DFT results

[DFT-r2SCAN] MgScNO [Pbcm], at 1.5 GPa: volume = 12.2 Å³/atom
[r2SCAN+rVV10] monoclinic HfPt2S2Se4 [No. 8] (remark: doubtful: it includes the strain energy of another functional's geometry): formation energy = -0.84 eV/atom
[DFT-PBEsol] LiCo2IO6 [R3]: calculated smallest direct gap = 0.558 eV
[OFR2] monoclinic Li2HgGeS3Se [No. 8]: electron effective mass = 0.21 m_e
[DFT-PBEsol] cubic TaHfW2 [No. 225], in the unit cell of TaNbW2: elastic constant C44 = 88.30 GPa, Poisson's ratio (Hill average) = 0.354, longitudinal speed of sound in a polycrystal = 4.524 km/s, transverse speed of sound in a polycrystal = 2.152 km/s, elastic Debye temperature = 283.3 K
[EAM (force field)] tetragonal FePt6Ni [No. 123], -1% (001) biaxial strain: energy relative to the unstrained cell = 2.244 meV/atom, mean in-plane stress, positive in tension = -2.614 GPa
[DFT-HSE06] chalcopyrite AgAlTe2, at 3 gigapascals: calculated smallest direct gap = 2.312 eV [experiment: AgAlTe2 (I-42d) at ambient pressure: band gap 2.3 eV]
[MACE-MPA-0 (machine-learned potential)] cubic PdCu4Ga [No. 216]: bulk modulus = 114 GPa